First-principles data

Q: What does r²SCAN give for the protactinium nickel phosphide PaNiP (P63/mmc, no. 194)?
A: The volume per atom is 16.7 Å³/atom.

Q: What does HSE give for the thallium niobium oxide Tl2Nb2O7 (Imma, no. 74)?
A: The volume per atom is 13.6 Å³/atom.

Q: What does r²SCAN give for the cobalt arsenide Co2As (P-62m, no. 189)?
A: The volume per atom is 12.1 Å³/atom.
As measured, Co2As (P-62m) has a volume of 12.40 Å³/atom (diffraction).

Task: estimate the HSE result for Mg2CdSb2 (P3m1).
Answer: volume per atom 26.4 Å³/atom

Task: estimate the r²SCAN result for MgZn2As2 (P-3m1).
Answer: volume per atom 19.0 Å³/atom

Q: What does GGA-PBE give for the rhodium telluride Rh3Te8 (R-3, no. 148)?
A: The volume per atom is 25.2 Å³/atom.

Q: What does r2SCAN+U give for gamma-Fe2SiO4 (Fd-3m, no. 227)?
A: The volume per atom is 10.0 Å³/atom.
Experiment gives Fe2SiO4 (Fd-3m) a volume of 9.98 Å³/atom (296 K, diffraction).

Q: What does r2SCAN+U give for the magnesium cobalt oxide MgCoO2 (I-42d, no. 122)?
A: The volume per atom is 11.9 Å³/atom.

Task: estimate the r2SCAN+U result for the potassium lithium nickel oxide K2LiNi3O8 (Pm, no. 6).
Answer: volume per atom 12.2 Å³/atom

Q: What does GGA-PBEsol give for InGaTe2 (I4/mcm)?
A: The volume per atom is 28.5 Å³/atom.

Q: What does r2SCAN+U+rVV10 give for the calcium cobalt ruthenium oxide Ca2CoRuO6 (C2/m, no. 12)?
A: The volume per atom is 10.7 Å³/atom.

Q: What does r2SCAN+rVV10 give for the barium vanadium oxide BaVO3 (Pm-3m, no. 221)?
A: The volume per atom is 12.1 Å³/atom.